| formula | space group | system | method | remark | result | measured |
|---|---|---|---|---|---|---|
| RbMgCrBr₆ | P312, #149 | - | PBEsol+U+SOC | - | computed energy band gap 1.83 eV | - |
| MgZrCoIn | P4₂/mmc, #131 | - | HLE17 | - | magnetic moment per atom 0.32 μB/atom | - |
| Sr3MoSe6 | C2/m | - | PET-MAD-S 1.6 (machine-learned potential) | - | G_Hill 20.85 GPa; isotropic Young's modulus in the Voigt–Reuss–Hill (VRH) scheme 51.98 GPa; isotropic Poisson ratio (VRH) 0.247; longitudinal acoustic velocity (polycrystalline average) 3.658 km/s; v_t (polycrystal) 2.121 km/s; Debye temperature (elastic) 225.9 K | - |
| CdMg₄S₂Se₃ | Imm2, #44 | - | HSE06 hybrid DFT | - | average electron effective mass 0.23 m₀ | - |
| Sc₄Sb₂PSe | P4/mmm, #123 | - | PET-OMat-S (machine-learned potential) | - | lowest q = 0 optical phonon frequency ν_opt (minus sign if imaginary) 66.01 cm-1 | - |
| Ga₆N₂P₃As | P3m1, #156 | +1.5% shear, axes [11̄00] and [0001] | optPBE-vdW | - | energy relative to the unstrained structure 0.563 meV atom⁻¹; shear stress 0.652 GPa | - |
| Hg₃ZnSe₄ | Amm2, #38 | (100) plane strained biaxially by +1% | r2SCAN meta-GGA | - | longest Hg–neighbour distance in the first coordination sphere 2.701 angstrom; perpendicular strain ε_⊥ along the (100) normal -0.978 % | - |
| Tl₂CaMn₂Te₄ | C2/m, #12 | - | PET-OMat-S (machine-learned potential) | without LO-TO splitting | highest Γ-point phonon frequency 198 cm-1 | - |
| TiMnIr6 | P-6m2 | - | SevenNet-0 (machine-learned potential) | - | formation energy from the elements -0.43 eV atom⁻¹ | - |
| MoRh₆Ga | P4/mmm, #123 | -1.2% axial strain in the [100] direction | HSE06 hybrid DFT | - | volume 13.6 Å3/atom | - |
| ScTa₂Ga₄ | I4/mmm, #139 | (001) plane strained biaxially by +0.75% | LDA+SOC | - | DOS within ~0.2 eV of E_F 0.396 states/eV per atom; energy relative to the unstrained structure 1.820 meV atom⁻¹; average in-plane stress (tensile positive) 2.294 GPa | - |
| Bi2SO5 | P1 | at 7.5 GPa | vdW-DF-cx | - | computed lowest direct band-gap energy E_dir 2.501 eV | - |
| Ba₃V₂O₇ | I4/mmm, #139 | NM calculation | r2SCAN meta-GGA | - | volume 13.7 Å3/atom | - |
| C2N4O4S3 | C2/c | -1% biaxial strain in the (001) plane | r²SCAN+rVV10 | - | volume 14.4 Å3/atom | unstrained C2N4O4S3 (C2/c): volume 15.61 Å³/atom (293 K, diffraction) |
| titanium dichloride | Fmm2, #42 | (010) plane strained biaxially by -0.5% | r²SCAN+D3(BJ) | - | energy relative to the unstrained structure 0.546 meV atom⁻¹; average in-plane stress (tensile positive) -0.921 GPa | - |
| ZrNb₂Ti₃Ge₂Si | Amm2, #38 | - | r2SCAN meta-GGA | - | volume 16.8 Å3/atom | - |
| carbon disulphide | P4₂/mnm, #136 | under 1.5 GPa | DFT-LDA | - | lowest q = 0 optical phonon frequency ν_opt (minus sign if imaginary) 78.25 cm-1 | - |
| Ag₃SnF₇ | R3m, #160 | - | DFT-LDA | doubtful | hole effective mass (harmonic mean over directions) 5.439 m₀ | - |
| magnesium metagermanate | R3, #146 | (0001) plane strained biaxially by -3.6% | r2SCAN meta-GGA | - | volume 9.0 Å3/atom | unstrained MgGeO3 (C2/c): volume 10.88 Å³/atom (293 K, diffraction) |
| PdAuAl₂ | P3̄m1, #164 | - | r2SCAN meta-GGA | - | calculated density 8.523 g/cm3; average nearest-neighbor distance 2.579 angstrom; lattice parameter a 3.829 angstrom; avg. NN distance at the Al site (6 neighbors) 2.602 angstrom | - |
| HfFeRhIn | F4̄3m, #216 | lattice parameters set to HfFeRhAl values | SCAN | - | magnetic moment per atom 0.01 μB/atom | - |
| SrCaMg4Al4N8 | P1 | +2.25% biaxial strain in the (001) plane | HSE06 hybrid DFT | - | lattice parameter a 6.117 angstrom; b 6.128 angstrom; c-axis lattice parameter 6.530 angstrom; calculated density 3.285 g/cm3; average nearest-neighbor distance 2.017 angstrom; shortest bond length from Sr to its first coordination sphere 2.664 angstrom | - |
| W3Se4 | P63/m | - | r2SCAN meta-GGA | - | formation energy from the elements -0.13 eV atom⁻¹ | - |
| Zn2InSb2 | I4/mmm | - | HSE12s | - | computed energy band gap 0.00 eV | - |
| KYbBr₃ | Pm3̄m, #221 | - | HSE06 hybrid DFT | - | calculated density 4.179 g/cm3; average nearest-neighbor distance 3.054 angstrom; lattice parameter a 5.641 angstrom; avg. NN distance at the K site (12 neighbors) 3.989 angstrom | - |
| Ga₇N₂P₅ | I4̄m2, #119 | - | r2SCAN meta-GGA | - | computed lowest direct band-gap energy E_dir 0.768 eV | - |
| K₂Ag₂TiS₄ | C2, #5 | - | OFR2 | doubtful: it includes the strain energy of another functional's geometry | energy difference ΔE with respect to the C222 arrangement having 100% dissimilar-atom pairs 113.0 meV atom⁻¹ | - |
| MnS₆F₂ | C2/m, #12 | (010) plane strained biaxially by -1.2% | M11 | - | magnetic moment per atom 0.56 μB/atom | - |
| CTe2 | Pbcn | - | HSE06+D3 | - | lattice parameter a 6.620 angstrom; b 8.581 angstrom; c-axis lattice parameter 8.152 angstrom; calculated density 3.833 g/cm3; average nearest-neighbor distance 1.896 angstrom; shortest bond length from C to its first coordination sphere 1.896 angstrom | - |
| InGaAl₈As₄P₆ | Pm, #6 | (001) plane strained biaxially by -1.5% | DFT (PBEsol) | - | volume 21.4 Å3/atom | - |
| Cu₆SiGe | Pmm2, #25 | -3% axial strain in the [100] direction | r2SCAN meta-GGA | - | DOS within ~0.2 eV of E_F 0.263 states/eV per atom; energy relative to the unstrained structure 6.079 meV atom⁻¹; σ_uniaxial (tensile > 0) -5.368 GPa | - |
| Zr₃Se₄Te₂ | C2/m, #12 | - | OFR2 | doubtful: it includes the strain energy of another functional's geometry | formation energy from the elements -1.30 eV atom⁻¹ | - |